Compound & Symmetry & System & Functional & Remark & Result & experimental value \\
\hline
CdSbS₂Cl(001) & Pnma, No. 62 & 19.2 Å thick & MS2 & doubtful: it includes the strain energy of another functional's geometry & γ_surf 0.28 J/m^2 & - \\
pyrochlore lanthanum dititanate & Fd3̄m, No. 227 & Sn-for-Ti substitution (Sn(Ti)), on 1 of 8 sublattice sites & WC & doubtful: it includes the strain energy of another functional's geometry & energy of substitution 4.73 eV & - \\
BiSbSeTe2 & P2/m & sheet, 1 layer & PBE+D3(BJ) & - & average nearest-neighbour interatomic distance 2.992 Å; distance between the outermost atomic planes 7.217 Å; lattice parameter a 4.207 Å; b 7.307 Å & - \\
Si₃C₂ & R3m, No. 160 & B-for-C substitution (B(C)) (site 4 of 4), with 25% boron & rSCAN & - & near-Fermi-level density of states (DOS, window half-width ≈ 0.4 eV) 0.203 states/eV per atom & - \\
CoFe & Cmmm & (010) surface, 8.1 Å film & EAM (force field) & - & γ_surf 1.78 J/m^2 & - \\
cubic perovskite potassium niobate & - & - & PET-MAD-S 1.6 (machine-learned potential) & - & atomic volume 12.8 A^3/atom & KNbO3 (P4mm): volume 12.98 Å³/atom (diffraction) \\
ordered In₀.₅Al₀.₅P₀.₅Sb₀.₅ & R3m, No. 160 & - & DFT-LDA & - & near-Fermi-level density of states (DOS, window half-width ≈ 0.2 eV) 0.077 states/eV per atom & - \\
w-BN & P63mc & - & GGA-PBE & - & lattice parameter a 2.555 Å; lattice constant c 4.225 Å; crystallographic density D_x 3.450 g/cm³; average nearest-neighbour interatomic distance 1.568 Å; shortest interatomic distance 1.568 Å & a = 2.55, c = 4.213 Å (w-BN, 298 K, X-ray structural analysis), density 3.487 g/cm³ (wurtzite) \\
ordered Sn₀.₅Si₀.₂₅Ge₀.₂₅O₂ & Immm, No. 71 & - & SevenNet-0 (machine-learned potential) & - & B_0 215 GPa & - \\
ordered W₀.₅Mo₀.₅(110) & Cmme, No. 67 & 6.4 Å thick & GGA-PBEsol & - & near-Fermi-level density of states (DOS, window half-width ≈ 0.2 eV) 1.047 states/eV per atom & - \\
TiVS₂ & - & (010)-oriented film, thickness: approx. 12 Å, indexing: ordered cell, substitution: Cr for outermost Ti & rVV10 & doubtful & electron work function 3.76 eV & - \\
NbSSe & P3̄m1, No. 164 & two-dimensional (2D) nanosheet, 2-layer & PBE+D3(BJ) & - & cleavage energy E_cl 0.55 J/m^2 & - \\
TiTaSi₄ & C2/m, No. 12 & - & r2SCAN meta-GGA & - & average distance from Ti to its 10 nearest neighbors 2.667 Å & - \\
Sc₂InN₃ & P3̄m1, No. 164 & neutral N monovacancy (V(N)) (next to 6 Sc), 24-atom host supercell & GGA-PBEsol & - & average outward breathing displacement of the defect's nearest neighbours 0.064 Å; largest displacement of a host atom 0.064 Å & - \\
Sn₂GeSe₆ & C2/m, No. 12 & two-dimensional (2D) nanosheet, 2-layer & SCAN & - & ionization potential 6.08 eV & - \\
Ge2NI & Pmn21 & sheet, 2 layers & DFT-LDA & - & calculated E_gap 0.78 eV & - \\
wurtzite zinc sulfide(101̄0) & - & 13.3 Å thick & PBE0@PBE & - & calculated minimum direct band gap 4.045 eV & bulk ZnS (2H, P63mc): band gap 3.91 eV (2 K, gap at Gamma) \\
half-Heusler ScNiSb & F-43m & (110) surface, 19.2 Å film & r2SCAN meta-GGA & doubtful: it includes the strain energy of another functional's geometry & γ_surf 1.53 J/m^2 & - \\
ZnSeO₃ (zinc selenite) & Pnma, No. 62 & - & GGA-PBEsol & - & E_f -1.11 eV/atom & ZnSeO3 (α): formation enthalpy -636.8 kJ/mol (single crystal, 298.15 K, solution calorimetry) \\
Zr₃WCo₂Si₃ & Amm2, No. 38 & - & rSCAN & - & near-Fermi-level density of states (DOS, window half-width ≈ 0.4 eV) 0.525 states/eV per atom & - \\
theta-CuGa₂ & - & - & PET-OMat-S (machine-learned potential) & - & atomic volume 15.8 A^3/atom & volume 15.59 Å³/atom (diffraction) \\
BiSb₃S₃Te₃ & Cm, No. 8 & two-dimensional (2D) nanosheet, 1L nanosheet & PBE+D3(BJ) & - & cleavage energy E_cl 0.45 J/m^2 & - \\
Au (gold) & - & (111)-oriented film, film thickness ~12 Å & GGA-PBE & - & calculated E_gap 0.00 eV & - \\
hematite (ferric oxide) & - & - & r2SCAN meta-GGA & - & atomic volume 10.3 A^3/atom & volume 10.06 Å³/atom (diffraction) \\
ordered Ta₀.₂₅Nb₀.₇₅N & C2, No. 5 & - & RPBE & - & atomic volume 11.1 A^3/atom & - \\
ordered InTe₀.₅Se₀.₅ & Cm, No. 8 & two-dimensional (2D) nanosheet, 2-layer & rev-vdW-DF2 & - & electron affinity 4.67 eV & - \\
pyrochlore yttrium hafnate & - & - & r2SCAN meta-GGA & - & calculated E_gap 3.59 eV & - \\
FeCoSi4 & R-3m & (11-20) surface, 5.6 Å film & GGA-PBEsol & doubtful & electron work function 4.89 eV & - \\
delta-TiH2 & Fm-3m & (110) surface, 4.6 Å film & GGA-PBEsol & - & near-Fermi-level density of states (DOS, window half-width ≈ 0.2 eV) 0.569 states/eV per atom & - \\
ordered Mo₀.₅W₀.₅Te₂ & P1̄, No. 2 & neutral Mo monovacancy (V(Mo)), 24-atom host supercell & rVV10 & - & average outward breathing displacement of the defect's nearest neighbours -0.064 Å; largest displacement of a host atom 0.224 Å & - \\
ordered CdSe₀.₅Te₀.₅ & P4̄m2, No. 115 & As-for-Se substitution (As(Se)), on 1 of 8 sublattice sites & DFT-LDA & doubtful: it includes the strain energy of another functional's geometry & energy of substitution 1.67 eV & - \\
Cs₂RbI₃(110) & I4/mmm, No. 139 & 11.3 Å thick & PBE+D3 & doubtful: it includes the strain energy of another functional's geometry & γ_surf 0.14 J/m^2 & - \\